HSE06 gives an antimony-for-tellurium substitution in trigonal Mo2Se3Te in P3m1 (1 of 4 replaced) (remark: doubtful) a net μ_spin per cell of 0.499 μ_B and a highest spin moment of any atom of 0.059 μ_B.
MACE-MPA-0 (machine-learned potential) gives InGa2Al2P5 in Cm a transverse sound velocity vt of the polycrystalline aggregate of 3.401 km s⁻¹ and a Debye temperature ΘD from the average sound velocity of 403.9 K.
r2SCAN predicts that a neutral Co-on-S antisite (4-fold site) in Co9S8 in I4/mmm (34-atom cell, Co-rich) (remark: doubtful: it includes the strain energy of another functional's geometry) has a ΔEf of 3.11 eV.
PET-OMat-S (machine-learned potential) gives a lead-for-copper substitution in orthorhombic MgCuP in Pnma (1 of 8 replaced) a substitution energy of 3.19 eV.
PBEsol+D3(BJ) predicts that monoclinic In2SiGeO7 in Cm has a mixing energy relative to In2Si2O7 and In2Ge2O7 in the C2/m structure of -0.829 meV per atom.
r2SCAN predicts that the (11-20) surface of TiAlN2 in P3m1 (6.3 Å film) (remark: doubtful: it includes the strain energy of another functional's geometry) has a surface formation energy of 1.72 J/m^2.
PET-OMat-S (machine-learned potential) gives the (010) surface of MnP-type PtGe in Pnma (5.5 Å film) a surface formation energy of 1.02 J/m^2.
Experiment gives bulk YTaO4 (C2/c) a band gap of 5.0 eV (transmittance). PBEsol gives the (001) surface of YTaO4 in P21 (10.6 Å film) a computed smallest direct gap of 2.792 eV.
PBEsol gives the (0001) surface of corundum divanadium trioxide (7.1 Å thick layer) (remark: doubtful) a net spin moment of 0.66 μB/atom.
PBEsol predicts that the (10-10) surface of trigonal Cd3Hg3S3TeSe2 in P31m (19.3 Å thick layer) has a computed band gap Eg of 0.40 eV.
r2SCAN predicts that a (110) slab of columbium carbide (NbC) (ca. 13 Å thick, outermost niobium exchanged for tungsten) has a work function φ of 4.69 eV.
Measurements on bulk GaP0.5As0.5 (alloy, F-43m) find a band gap of 2.05 eV. PBE+D4 gives the (11-20) surface of trigonal Ga2PAs in P3m1 (3.9 Å thick layer) a computed band gap Eg of 1.89 eV.
optB88-vdW gives the (11-20) surface of CoAg in P-6m2 (6.6 Å film) (remark: doubtful: it includes the strain energy of another functional's geometry) a surface formation energy of 1.33 J/m^2.
r2SCAN predicts that a neutral native phosphorus interstitial in tetragonal CsMn2P2 in I4/mmm (25-atom supercell, elemental reference states) (remark: doubtful: it includes the strain energy of another functional's geometry) has a ΔEf of 2.48 eV.
PET-OMat-S (machine-learned potential) predicts that a lead-for-indium substitution in orthorhombic InGaPAs in Pmm2 (-1% (001) epitaxial strain ({001} in tetragonal indexing), dopant fraction 1/8) has a substitution energy of 1.21 eV.
PBE gives the (11-20) surface of HfNbC2 in R-3m (4.8 Å film) a ⟨dNN⟩ of 2.198 angstrom, a separation of the film's two opposite outermost atomic planes of 3.193 angstrom and a shortest interatomic contact of 2.164 angstrom.
PBEsol+D3(BJ) predicts that the (11-20) surface of rhombohedral Al2AsSb in R3m (4.2 Å thick layer) has an electron affinity (EA) of 3.76 eV.
revPBE predicts that a sheet of Ti3WTe6S2 (remark: doubtful: it includes the strain energy of another functional's geometry) has an enthalpy of mixing from the two-dimensional end members W2Te3S and Ti2Te3S of the same structure type of 24.38 meV per atom.
PBEsol gives a neutral copper interstitial defect in m-hafnium(IV) oxide (in the oxygen-rich limit, using a cell of 24 atoms) (remark: doubtful) a ΔEf of 4.47 eV.
revPBE predicts that the (100) surface of tetragonal PtHgPb4 in I422 (11.3 Å thick layer) has an electronic DOS in a window of about ±0.2 eV centered on the Fermi energy of 0.544 states/eV per atom.
PBEsol gives a zinc-for-manganese substitution in gamma-HMnO2 (25% Zn-doped) (remark: not the ground state) a cell length a of 5.219 angstrom, a b-axis lattice constant of 4.926 angstrom, a lattice parameter c of 5.227 angstrom, a doped-site bond distance d_avg, averaged over the 6 nearest neighbours of 2.096 angstrom and a change in average atomic volume of -5.526 %.
HSE06@PBE predicts that a 2D slab of trigonal In2SeS in P-3m1 (4L) has a computed smallest direct gap of 1.495 eV.
PBEsol gives the (0001) surface of Ni9Al2Ge in P-3m1 (6.1 Å film) an electronic DOS in a window of about ±0.2 eV centered on the Fermi energy of 1.121 states/eV per atom, a spin polarization around the Fermi energy of -30.20 % and a highest spin moment of any atom of 0.236 μ_B.
LDA gives the (010) surface of monoclinic Li2TaSbN4 in C2/m (6.1 Å thick layer) a surface formation energy of 2.00 J/m^2.
PBEsol gives a neutral S vacancy in TiS in P63/mmc (36-atom cell, S-rich) a ΔEf of 4.32 eV.
MACE-MPA-0 (machine-learned potential) predicts that rock salt zirconium(IV) carbide has a highest Γ-point phonon frequency of the simulation cell of 546.4 cm-1.
rev-vdW-DF2 predicts that a 2D slab of rhombohedral VGe2As in R3m (2L) has a work function φ of 4.69 eV.
rigid-ion Morse (force field) gives orthorhombic Zn2Ni2TiSiO8 in Imm2 a compression modulus of 177 GPa.
Experiment gives YN (Fm-3m) a = 4.894 Å (B1). PBE predicts that B1 yttrium(III) nitride has a cell length a of 4.906 angstrom.
PBE predicts that trigonal Cd3SSe2 in P-3m1 has an electronic DOS in a window of about ±0.4 eV centered on the Fermi energy of 0.135 states/eV per atom.
PET-OMAD-S (machine-learned potential) gives orthorhombic WHfS4 in Imma a ΔHf of -1.02 eV/atom.
PBE0@PBE predicts that a sheet of InGaS2 in R3m (2 layers) has a computed smallest direct gap of 2.938 eV.